DFT results

EuK2SiSe5 in P21/c was studied in r2SCAN, where its cell volume per atom equals 29 Å³ per atom. In experiments on it, the volume is 28.44 Å³/atom (171 K, diffraction).

Within BLYP, Sn3HgCs2S8 in P212121 (remark: it relaxed far from the starting structure) is found to have a cell volume per atom of 40 Å³ per atom. When Sn3HgCs2S8 (P212121) is measured, the volume is 30.25 Å³/atom (293 K, diffraction).

Within r2SCAN, vanadium aluminum carbide MAX phase is found to have a cell volume per atom of 12 Å³ per atom.

Within r2SCAN, La2Ti2O7 (lanthanum dititanate) in P21 is found to have a cell volume per atom of 13 Å³ per atom. Measurements on La2Ti2O7 (P21) find a volume of 12.65 Å³/atom (diffraction).

Sn3Ce in Pm-3m was studied in PBE0, where its cell volume per atom equals 27 Å³ per atom. Experiment gives Sn3Ce (Pm-3m) a volume of 26.14 Å³/atom (diffraction).

Within RPBE, tetragonal thallium indium diselenide in I4/mcm is found to have a cell volume per atom of 32 Å³ per atom. Experiment gives it a volume of 27.77 Å³/atom (diffraction).

Within PBEsol, Ti5Sr2Ba3O15 in C2/m is found to have a cell volume per atom of 12 Å³ per atom.

orthorhombic lanthanum gallate was studied in optB88-vdW, where its cell volume per atom equals 12 Å³ per atom. Measurements on it find a volume of 11.74 Å³/atom (diffraction).

Within r2SCAN+rVV10, Lu5Sn3 in P63/mcm is found to have a cell volume per atom of 26 Å³ per atom.

Within PBE0, CsCl-type AuEr is found to have a cell volume per atom of 22 Å³ per atom. When it is measured, the volume is 22.08 Å³/atom (diffraction).

Within BLYP, galena (PbS) in Fm-3m is found to have a cell volume per atom of 29 Å³ per atom. In experiments on PbS (Fm-3m), the volume is 26.15 Å³/atom (diffraction).

Au2Sc in I4/mmm was studied in optB88-vdW, where its cell volume per atom equals 19 Å³ per atom.